First-principles data

Task: estimate the PBEsol result for Mo2V3Co (R-3m).
Answer: computed bandgap energy 0.00 eV

Q: What does PBEsol give for the AgInBi(110) surface (No. 216) (12.0 Å film)?
A: The computed bandgap energy is 0.00 eV.

Task: estimate the HSE06+D3(BJ) result for a two-dimensional structure of Nb2WMo2S10 (No. 8) (2 layers).
Answer: computed bandgap energy 0.00 eV

Q: What does HSEsol give for W3MoCr2 (No. 123)?
A: The computed bandgap energy is 0.00 eV.

Task: estimate the vdW-DF result for the NbRuAu(100) surface (No. 63) (9.2 Å film).
Answer: computed bandgap energy 0.00 eV

Q: What does HSE06 give for the Co2AuCuSn4(11-20) surface (No. 164) (10.1 Å film)?
A: The computed bandgap energy is 0.00 eV.

Q: What does PBEsol give for the Bi3AsTe3(010) surface (No. 11) (10.8 Å film)?
A: The computed bandgap energy is 0.00 eV.

Q: What does HSE06 give for the Cs2AgGaCl6(110) surface (No. 225) (14.3 Å film)?
A: The computed bandgap energy is 2.85 eV.

Task: estimate the HSE06 result for the NaAcTe2(11-20) surface (No. 166) (7.1 Å film).
Answer: computed bandgap energy 1.80 eV

Task: estimate the HSE06 result for In3Al2P5 (No. 8).
Answer: computed bandgap energy 2.18 eV
Experimentally, In3Al2P5 (alloy, P63mc) has a band gap of 2.23 eV (nanostructure, 300 K, photoluminescence).

Task: estimate the SOGGA result for Ta2TiNb3Pt2 (No. 5).
Answer: computed bandgap energy 0.00 eV

Q: What does HISS give for MgAgZn2 (I-4m2)?
A: The computed bandgap energy is 0.00 eV.